layered LiRhO2 [R-3m, #166], temperature: 300, grain: 20 / r²SCAN / share of the heat-carrying phonons' scattering that is by four-phonon collisions at 300 K by the Boltzmann equation in r2SCAN: 31 % / free path beyond which half of the heat is carried at 300 K by the Boltzmann equation in r2SCAN: 7.8 nm
CaCO3 [P-1, #2] / HSE06 / calculated least direct gap: 7.04 eV
Li2PtSi [P63/mmc, #194] / r²SCAN, from the optical spectrum / plasma energy of the free electrons: 6.87 eV
PdNb2S6 [C2/m, #12] / r²SCAN+rVV10 / mean absorption of a small sphere in water from 700 to 1350 nm: 3.8 μm² per μm³ / mean absorption of a small sphere in water from 400 to 700 nm: 7.6 μm² per μm³
TcRu2RhB6 [P3m1, #156] / LDA / depth of absorption at 30.4 nm by TDDFT: 19.7 nm / depth of absorption at 58.4 nm by TDDFT: 5.3 nm / reflectance at 30.4 nm by TDDFT: 1.17 % / reflectance at 58.4 nm by TDDFT: 34.5 %
K2Ge3O7 [C2/c, #15] / r²SCAN+rVV10 / volume: 15 Å³/atom
K2ZnTe2 [Ibam, #72] / HSE06 / calculated least direct gap: 3.09 eV [experiment: band gap 3.0 eV (powder, optical)]
Zr7TiO16 [P1, #1] / r²SCAN / volume: 11 Å³/atom